Computed values

* KPt4SiAs2 (No. 123), non-spin-polarized: DFT (r2SCAN) V/N 19.9 Å³ per atom
* AgHgSBr (No. 51): r2SCAN+rVV10 V/N 26.1 Å³ per atom [lab value: volume 26.49 Å³/atom (diffraction)]
* HfP2S2 (No. 164): r2SCAN+rVV10 V/N 21.7 Å³ per atom
* Cs2LiScCl6 (No. 164): r2SCAN+rVV10 V/N 27.4 Å³ per atom [lab value: Cs2LiScCl6 (R-3m): volume 27.66 Å³/atom (diffraction)]
* Mn4AsBr5 (No. 5): r2SCAN+U+rVV10 V/N 25.5 Å³ per atom
* K3Ra2BaSb3 (No. 44): DFT (r2SCAN) V/N 48.5 Å³ per atom
* KCa(CO3)F (No. 187): DFT (r2SCAN) V/N 14.2 Å³ per atom [lab value: volume 14.32 Å³/atom (293 K, diffraction)]
* inverse perovskite Ba3PbO: DFT (PBE) V/N 33.6 Å³ per atom [lab value: volume 32.54 Å³/atom (diffraction)]
* NiCoMn2Te4 (No. 1): DFT (r2SCAN) V/N 28.2 Å³ per atom
* MnVO3 (No. 9): DFT (r2SCAN) V/N 10.2 Å³ per atom
* CrS3 (Pnnm): DFT (r2SCAN) V/N 18.2 Å³ per atom
* HgCdF4 (No. 26): optB86b-vdW V/N 12.7 Å³ per atom
* CuNb3S6 (No. 156): DFT (r2SCAN) V/N 18.8 Å³ per atom
* BeSiO3 (C2221): DFT (r2SCAN) V/N 9.3 Å³ per atom
* B2 ScCu: r2SCAN+rVV10 V/N 16.8 Å³ per atom [lab value: volume 17.26 Å³/atom (diffraction)]
* Be3MnN3 (No. 20): DFT (r2SCAN) V/N 8.1 Å³ per atom